At the Quantum ESPRESSO (B86bPBE-XDM) level, the SnHBr2(CH3) system under study shows a lattice energy of 73.1 kJ/mol and a molar volume of 86.8 cm³/mol.
At the r²SCAN+rVV10 level, BaLu2Se4 (#62) shows a volume of 27.4 Å³ per atom. As measured, it has a volume of 27.54 Å³/atom (293 K, diffraction).
According to r²SCAN+rVV10, RbIn3Br4 (#59) has a volume of 33.2 Å³ per atom.
According to DFT (r2SCAN), Br|Ge3Si2|Br at −2% strain with 20×10¹² electrons per cm² has a Stark shift of the gap of 173 meV and a capacitance-equivalent thickness of 1.58 nm.
At the DFT-PBE level, the (111) surface of ThIr2B2 (#70) shows a surface energy of 1.63 J/m².
At the DFT code (PBEsol) level, MoS2: monolayer MoS2 with 2 O and 1 H added, and 1 Mo removed, structure 4b441d shows an energy from the start of 0.17 eV.
According to DFT (r2SCAN), Tb5Ni2Bi (#140) has a volume of 24.9 Å³ per atom.
According to DFT (r2SCAN), LaNi2Ge2 (#139) has a net magnetic moment of 0.00 μB per atom.
According to DFT (r2SCAN), the (11-22) surface of BaCuP (#194) has a surface energy of 0.74 J/m².
At the DFT (r2SCAN) level, γ-AgI shows a formation energy of -0.31 eV per atom. When it is measured, the formation enthalpy is -14.91 kcal/mol (zinc blende (γ)).
At the r²SCAN+rVV10 level, Bi2CdS4 (#12) shows a volume of 26.2 Å³ per atom.
According to hybrid DFT (HSE06), La2GeCl2 (#166) has a calculated band gap of 0.70 eV.
At the DFT code (PBEsol) level, HfO2: monoclinic HfO2 with 1 C, 1 F and 3 H added, and 1 O removed, structure 4f225f shows an energy from the start of -3.70 eV.
At the DFT (r2SCAN) level, LiGdO2 (R-3m) shows a formation energy of -3.00 eV per atom.
According to the study of a defect (r²SCAN+rVV10, against HSE06's band edges), interstitial H in CsYCdTe3 (Cmcm) has a defect's formation energy in mid-gap, under the growth that favours it of 1.89 eV and a formation energy of interstitial H⁺ at the valence-band top of 0.99 eV.
According to hybrid DFT (HSE06), Tl3GaS3 (P-1) has a calculated band gap of 1.89 eV.
According to r²SCAN+rVV10, Cs2ThCl6 (Fm-3m) has a formation energy of -2.54 eV per atom. Measurements on Cs2ThCl6 (P-3m1) find a formation enthalpy of -508.7 kcal/mol, or -2.451 eV/atom (298 K, solution calorimetry).
At the r²SCAN+U level, KVTeO6 (#143) shows a formation energy of -1.80 eV per atom.
According to VASP (PBEsol), Nb-doped WS2 (10^20.7 cm⁻³) grown at 1100 °C with an anion share of 0.6 has a log10 of the holes per cm³ of 20.70, an acceptor level of 0.110 eV, a log10 of the solubility per cm³ of 20.82 and a supersaturation of -0.0946 eV.
At the DFT (r2SCAN) level, the point defect H_{i} in Ru4B5 (#194) shows a binding energy of one added H atom of -0.95 eV, a volume that one added H atom takes up of 3.1 Å³ and a change of the cell's net moment with one H atom added of 0.00 μB.
At the DFT (r2SCAN) level, ZrIrSn (#189) shows a density of 11.54 g/cm³, an energy above competing phases of 18 meV/atom, a cohesive energy of 6.14 eV/atom and a states at Fermi level of 0.14 per eV per atom.
At the VASP (PBE) level, the NV⁻ center in 3C-SiC with C at a back site under (−1.8, +0.2, +2)% strain shows a zero-field splitting D of 2228 MHz, a rhombic splitting E of 408 MHz, a contact coupling a of ¹³C at C1 of 45.7 MHz and a dipolar coupling b of ¹³C at C1 of 28.1 MHz.
According to DFT (r2SCAN), LiAc2TaO6 (#148) has a calculated band gap of 4.75 eV.
At the DFT-PBE level, Sr2Pd2Al (Immm) shows a formation energy of -0.66 eV per atom.
According to r²SCAN+rVV10, Ca2MgO2Br2 (#139) has a density of 3.84 g/cm³, an energy above competing phases of 64 meV/atom and a cohesive energy of 4.86 eV/atom.
According to DFT (r2SCAN), MnBi2 (#140) has a volume of 25.2 Å³ per atom.
At the hybrid DFT (HSE06) level, ThBeP2 (#122) shows a calculated band gap of 0.00 eV.
At the DFT code (PBEsol) level, Si: silicon with 1 Pt and 1 H added, structure 7b2dc9 shows an energy from the start of -0.19 eV.
According to VASP (PBEsol with hybrid band edges), P-doped ZnTe (10^19.8 cm⁻³) grown at 575 °C with an anion share of 0.4 has a log10 of the holes per cm³ of 19.79, an acceptor level of 0.0447 eV, a log10 of the compensating charge per cm³ of 18.23 and a supersaturation of 0.637 eV.
At the GW (G0W0 from r²SCAN) level, Ge3S4F4 (#81) (start: r²SCAN) shows a calculated band gap of 4.93 eV.
According to r²SCAN+rVV10, SnTeO5 (P21/c) has a net magnetic moment of 0.00 μB per atom.
At the r²SCAN+rVV10 level, the (100) surface of Ba3SbO (#221) shows a surface energy of 0.48 J/m².